First-principles data

- Tl3In5S8 in No. 9: DD-RSH-CAM with spin-orbit coupling computed excess of the least direct gap over the band gap by DD-RSH-CAM 0.00 eV
- NaAc2SbO6 in P21/c: HSE computed band gap 5.32 eV
- Mg2TaN3 in No. 15: r²SCAN binding energy of a hydrogen-like donor 44.3 meV, orbital radius of a hydrogen-like donor 9.8 Å, static permittivity that screens a point charge 17.4
- Li3CuGa4Si8O24 in No. 1: r²SCAN shear modulus 69 GPa, Young's modulus 172 GPa
- MgTi36InSi16N18 in No. 187: r²SCAN net moment 0.00 μB per atom
- RbMgSb in P4/nmm, gap: HSE06, wavelength: 589, thickness: 500: r2SCAN with independent particles and HSE06's gap spread of the onset of absorption between polarisations 0.44 eV, absorption coefficient at 589 nm 1.85 per μm, limiting solar efficiency of a film 500 nm thick 18.7 %, electronic permittivity by independent particles 7.10
- ordered Mg0.5Zn0.5F2 in No. 63: a hybrid's calculation of manganese's light (HSE06 ΔSCF on r2SCAN+U's structure, scaled to measurement) energy of Mn²⁺'s emission 2.27 eV
- BaHfN2 in No. 129: r2SCAN+rVV10 energy of formation -1.65 eV per atom
- Pt3AgB in P-62m: DFT-LDA net moment 0.00 μB per atom
- YBiO3 in No. 148: r²SCAN shear modulus 29 GPa, Young's modulus 69 GPa
- Sb4As2Te2Se in No. 164: r2SCAN+rVV10 computed band gap 0.00 eV
- BaZnBe2O4 in No. 190: r²SCAN energy of formation -2.58 eV per atom
- Hg2Cd2Te3Se in No. 25: HSE computed least direct gap 0.59 eV, computed band gap with spin-orbit coupling 0.34 eV
- LiSrAs in P-6m2: r²SCAN bulk modulus 41 GPa
- KGd2Ru8Si4As4 in No. 123: r²SCAN density 6.72 g/cm³, cohesive energy 5.37 eV/atom, states at Fermi level 0.291 per eV per atom
- Nb2GaC MAX phase in No. 194: r²SCAN density 7.69 g/cm³, energy above competing phases -16 meV/atom, cohesive energy 6.43 eV/atom, states at Fermi level 0.43 per eV per atom [experiment: density 7.73 g/cm³]